DFT results

[PBE+D3(BJ)] Sb2STe2 (space group R3m), two-dimensional (2D) nanosheet, layer number N = 1 (remark: doubtful): ionization energy = 4.80 eV
[r²SCAN] Sn6C5Ge (space group P3m1), point defect P_Sn (site 2 of 6), 1 out of 18: substitutional energy = -1.09 eV
[LDA] Ga4NP3 (space group P-4m2), point defect P_i^0, 32 atoms per supercell, pure elements as reference (remark: doubtful: it includes the strain energy of another functional's geometry): defect formation enthalpy ΔH_f = 1.42 eV
[PBE+D3(BJ)] WMoS3Se (space group Cm), two-dimensional (2D) nanosheet, 2L: cleavage energy = 0.58 J/m²
[GGA-PBE] Ge7Si5 (space group Cm), point defect Va_Ge^0 (site 7 of 7), supercell of 36 atoms: average outward displacement of the defect's nearest neighbors = -0.255 Å, maximum host-atom displacement = 0.392 Å
[PBE+D3(BJ)] ZrCl3 (space group P63/mcm), point defect N_i^0, supercell of 24 atoms: maximum host-atom displacement = 1.085 Å
[PBE+D3(BJ)] GeSe2 (space group P-3m1), sheet, 1 layer: vacuum work function = 5.53 eV
[GGA-PBEsol] Ti2Mo2CN3 (space group Imm2), (1 0 0) facet, 4.3 Å thin film: ⟨d_NN⟩ = 2.044 Å, film thickness t from the outermost nuclear positions = 2.807 Å, minimum atomic pair distance r_min = 1.974 Å
[LDA] TaWS3Te (space group P3m1) (remark: doubtful): density of states within about 0.4 eV of the Fermi energy = 0.388 states/eV per atom
[HSE06@PBE] InGaAl2N4 (space group I-4), (1 0 0) facet, 11.5 Å thin film: calculated band gap E_g = 1.17 eV
[PBE0] In3GaSe2S2 (space group P3m1), point defect P_S (site 2 of 2), 1 out of 8 (remark: doubtful): M_tot per cell = 0.500 μ_B, max. atomic spin moment m_s = 0.148 μ_B
[PET-OMAD-S (machine-learned potential)] HfZr2TiSi3Ge (space group Pm): Voigt–Reuss–Hill shear modulus = 85.72 GPa, Hill-averaged Young's modulus = 212.5 GPa, maximum zone-centre phonon frequency ω_max of the modelled cell = 406.2 cm⁻¹, HfTi3Si3Ge–HfZr3Si3Ge mixing energy (Pm endmembers as reference) = 13.87 meV per atom, Poisson's ratio (Voigt–Reuss–Hill average) = 0.239, polycrystalline longitudinal sound velocity = 5.974 km s⁻¹
[GGA-PBEsol] rutile RuO2, (1 0 0) facet, 11.2 Å thin film: γ_surf = 1.64 J/m²
[PBE+D3(BJ)] TiSnS2Se2 (space group P2/m), two-dimensional (2D) nanosheet, layer number N = 1: ⟨d_NN⟩ = 2.508 Å, thickness between the outermost atoms = 3.216 Å, lattice parameter a = 3.516 Å, b = 6.407 Å
[r²SCAN] Si2GeSn (space group P3m1), point defect Sn_Ge^0, supercell of 36 atoms: density of states within about 0.4 eV of the Fermi energy = 0.047 states/eV per atom
[GGA-PBEsol] AgS (space group C2/c), (0 1 0) facet, 8.5 Å thin film: vacuum work function = 5.16 eV
[PBE+D3(BJ)] CdHgZnTe3 (space group P3m1), (11-20) facet, 6.7 Å thin film: calculated smallest valence-to-conduction band gap at the same k-point = 1.523 eV
[PBE+D3(BJ)] ScAlB10N12 (space group Imm2): E_f = -1.03 eV/atom
[PBE+D3(BJ)] Sn2PtS2Se4 (space group Cm), sheet, 2 layers: ⟨d_NN⟩ = 2.546 Å, thickness between the outermost atoms = 8.988 Å, avg. interlayer spacing = 5.750 Å
[r2SCAN+rVV10] W2CrMoO12 (space group Cm), sheet, 2 layers (remark: doubtful): cleavage energy = 0.45 J/m²
[GGA-PBEsol] MgZn2-type ScOs2, (10-10) facet, 4.5 Å thin film: calculated band gap E_g = 0.00 eV [expt.: bulk ScOs2 (P63/mmc): band gap = 0 eV (a metal, no gap)]
[SevenNet-l3i5 (machine-learned potential)] Mg5Pb (space group R32), point defect Va_Pb^0, Mg-rich limit, 24-atom supercell: defect formation enthalpy ΔH_f = 0.73 eV
[GGA-PBEsol] W3Ge2Si4 (space group Fmm2), (0 1 0) facet, 6.9 Å thin film: ⟨d_NN⟩ = 2.542 Å, film thickness t from the outermost nuclear positions = 5.036 Å, minimum atomic pair distance r_min = 2.481 Å
[PET-OMAD-S (machine-learned potential)] wurtzite CdTe (space group P63mc), (10-10) facet, 8.1 Å thin film: γ_surf = 0.22 J/m²